DFT results

Compound & Space group & System & Method & Remark & V/N [Å³/atom] & experimental value \\
\hline
red bronze KMo$_3$O$_9$ & C2/m & - & vdW-DF3-opt2 & - & 13.5 & volume = 13.59 Å³/atom (diffraction) \\
chalcopyrite cadmium silicon phosphide & - & - & BLYP & - & 22.8 & - \\
catangasite (CTGS) & - & - & HSEsol & - & 12.1 & volume = 12.34 Å³/atom (293 K, diffraction) \\
monoclinic chromium(II) sulfide & - & - & PBE0 & - & 17.5 & CrS (P63/mmc): volume = 14.81 Å³/atom (diffraction) \\
MnB4 & P21/c & - & HSE06+D3 & - & 6.9 & MnB4 (C2/m): volume = 7.33 Å³/atom (diffraction) \\
Y2Mo4O15 & P21/c & - & revPBE & - & 17.7 & volume = 15.79 Å³/atom (293 K, diffraction) \\
antiperovskite tetrairon nitride & - & - & DFT (PBEsol) & - & 10.0 & Fe4N (P-43m): volume = 10.89 Å³/atom (diffraction) \\
zircon-type LuPO4 & I41/amd & - & B3LYP & - & 11.8 & volume = 11.44 Å³/atom (298 K, diffraction) \\
hexagonal Nd$_3$Ga$_3$Ge$_2$O$_{10}$S$_3$ & P$\bar{6}$2c & - & rVV10 & - & 15.9 & - \\
orthorhombic Al$_2$W$_3$O$_{12}$ (aluminum tungstate) & Pbcn & - & PBE+D3 & D3 may have made this false & 15.6 & - \\
monoclinic Ba$_2$ZnSi$_2$O$_7$ & C2/c & - & revPBE+D3 & - & 15.0 & volume = 14.81 Å³/atom (293 K, diffraction) \\
pyrite-type silicon diphosphide & - & - & MS2 & - & 15.2 & volume = 15.28 Å³/atom (diffraction) \\
rock-salt samarium monotelluride & - & 4f electrons in the valence & PBE0 & - & 36.7 & - \\
monoclinic cesium indium telluride CsInTe$_2$ & C2/c & - & rVV10 & it relaxed far from the starting structure & 43.8 & volume = 42.56 Å³/atom (293 K, diffraction) \\
tetragonal GdAg$_2$ intermetallic & I4/mmm & - & MACE-MPA-0 (a learned potential that was trained on PBE), at its own relaxed structure and not DFT's & - & 22.2 & volume = 21.84 Å³/atom (diffraction) \\
chalcopyrite CuGaSe2 & I-42d & - & DFT (PBEsol) & - & 21.5 & volume = 21.76 Å³/atom (293 K, diffraction) \\